Compound	Symmetry	System	Theory	Remark	Result	measured
Sc8P3S4	C2/m	P-site Se (SeP) (site 2 of 2), 1 of 6 replaced	DFT (PBEsol)	-	N(E) within ~0.4 eV of EF 0.417 states/eV per atom	-
D019 Fe3Ge	-	Ge-site Pb (PbGe), 1 of 6 replaced	HSE03	doubtful: the cells may differ in a second way, such as a distortion that only some of them made, so their differences needn't come from the stated change	N(E) within ~0.4 eV of EF 0.386 states/eV per atom; spin polarisation near the Fermi level -36.38 %; total magnetization of the cell 52.5 μB; highest spin magnetic moment among all atomic sites 3.100 μB	-
RbAgBr3	I4/m	-	DFT-LDA	-	N(E) within ~0.4 eV of EF 0.269 states/eV per atom	-
Ca2PdIn	P4/mmm	neutral Ca vacancy, 32-atom cell	DFT (PBEsol)	-	N(E) within ~0.4 eV of EF 0.486 states/eV per atom	-
Ta2Nb4As3P3	Cm	Nb-site Mo (MoNb) (site 1 of 4), 1 of 12 replaced	HISS	-	N(E) within ~0.4 eV of EF 0.192 states/eV per atom	-
InAu2Sb	P4/mmm	-	hybrid DFT (HSE06)	-	N(E) within ~0.4 eV of EF 0.346 states/eV per atom	-
Hf3Ti2Ge3	P6_3/mcm	-	LAK	-	N(E) within ~0.4 eV of EF 0.500 states/eV per atom	-
Ru2CuAl3	Pmma	-	r2SCAN+SOC	-	N(E) within ~0.4 eV of EF 0.508 states/eV per atom	-
V2Co2Au	P4/mbm	-	r2SCAN+rVV10	-	N(E) within ~0.4 eV of EF 0.919 states/eV per atom	-
Ti2WCuAl8	Amm2	-	r2SCAN+SOC	-	N(E) within ~0.4 eV of EF 0.401 states/eV per atom	-
Ta2PtAl3	P63/mmc	-	BLYP	-	N(E) within ~0.4 eV of EF 0.412 states/eV per atom	-
CsKUBr6	F-43m	-	DFT (PBEsol)	doubtful	N(E) within ~0.4 eV of EF 0.834 states/eV per atom; spin polarisation near the Fermi level 99.75 %	-
SnGeCSi5	P222	-	DFT-LDA	-	N(E) within ~0.4 eV of EF 0.213 states/eV per atom	-
AuCu4	Immm	-	optB88-vdW	-	N(E) within ~0.4 eV of EF 0.292 states/eV per atom	-
Zr2TiSnS2Se6	P1	-	DFT-LDA	-	N(E) within ~0.4 eV of EF 0.241 states/eV per atom	-
Ta3W13	Amm2	Ta-site Nb (NbTa) (next to 2 Ta and 6 W), 1 of 6 replaced	HISS	-	N(E) within ~0.4 eV of EF 0.270 states/eV per atom	-
Sc6Al2CN	Fm-3m	-	MVS	-	N(E) within ~0.4 eV of EF 0.338 states/eV per atom	-
AlB2-type niobium diboride	P6/mmm	Nb-site La (LaNb), 1 of 8 replaced	DFT (r2SCAN)	-	N(E) within ~0.4 eV of EF 0.337 states/eV per atom	-
Ba2TiRuO6	I4/mmm	neutral Ti-on-Ba antisite, 30-atom cell	DFT (r2SCAN)	-	N(E) within ~0.4 eV of EF 0.196 states/eV per atom; spin polarisation near the Fermi level -85.00 %; total magnetization of the cell 4 μB; highest spin magnetic moment among all atomic sites 1.069 μB	-
NbVF6	Fm-3m	Nb-site Zr (Zr(Nb)), 1 of 4 replaced	DFT (r2SCAN)	not the ground state	N(E) within ~0.4 eV of EF 0.476 states/eV per atom; spin polarisation near the Fermi level -19.99 %; total magnetization of the cell 8.914 μB; highest spin magnetic moment among all atomic sites 2.328 μB	-
Sc2CuAl	P4/mmm	neutral Sc vacancy, 32-atom cell	HSE12s	-	N(E) within ~0.4 eV of EF 0.496 states/eV per atom	-
Hf4SnC2As	P-6m2	neutral Hf vacancy (VHf) (site 1 of 2), supercell size: 32 atoms	MS-B86bl	-	N(E) within ~0.4 eV of EF 0.392 states/eV per atom	-
Sr2Ca2Au	C2/m	K substituting for Sr, 1 in 12	DFT (r2SCAN)	doubtful: the cells may differ in a second way, such as a distortion that only some of them made, so their differences needn't come from the stated change	N(E) within ~0.4 eV of EF 0.949 states/eV per atom	-
Li2CuAs	P-3m1	Na substituting for Li, 1 in 36	DFT (r2SCAN)	-	N(E) within ~0.4 eV of EF 0.061 states/eV per atom	-
HfZr4Nb2N7	Cm	neutral Zr vacancy (site 4 of 4), 42-atom cell	DFT (PBEsol)	-	N(E) within ~0.4 eV of EF 0.325 states/eV per atom	-
Ti4TaNb3C8	C2/m	neutral Nb vacancy (VNb) (site 1 of 2), supercell size: 48 atoms	r2SCAN-L	-	N(E) within ~0.4 eV of EF 0.249 states/eV per atom	-
EuAuAs	P63/mmc	P substituting for As, 1 in 8	DFT (r2SCAN)	-	N(E) within ~0.4 eV of EF 1.542 states/eV per atom; spin polarisation near the Fermi level 96.38 %; total magnetization of the cell 55.9 μB; highest spin magnetic moment among all atomic sites 6.909 μB	-
Co2B	I4/mcm	-	DFT (PBEsol)	-	N(E) within ~0.4 eV of EF 1.069 states/eV per atom; spin polarisation near the Fermi level -47.60 %; highest spin magnetic moment among all atomic sites 0.928 μB	ordered moment = 0.8 μB (tetragonal CuAl2-type, for Co)
ZrTi6Ge4	C2/m	Ge-site Si (SiGe) (10-fold site), 1 of 12 replaced	DFT (r2SCAN)	-	N(E) within ~0.4 eV of EF 0.896 states/eV per atom	-
La3Al2Ge4	C2/m	-	EV93	-	N(E) within ~0.4 eV of EF 0.513 states/eV per atom	-
Zr4NbAu3	P4/mmm	Au-site Cd (CdAu) (8-fold site), 1 of 12 replaced	r2SCAN+D3(BJ)+SOC	-	N(E) within ~0.4 eV of EF 1.074 states/eV per atom	-
In3NAsSb	Imm2	N-site S (SN), 1 of 5 replaced	vdW-DF2	-	N(E) within ~0.4 eV of EF 0.176 states/eV per atom	-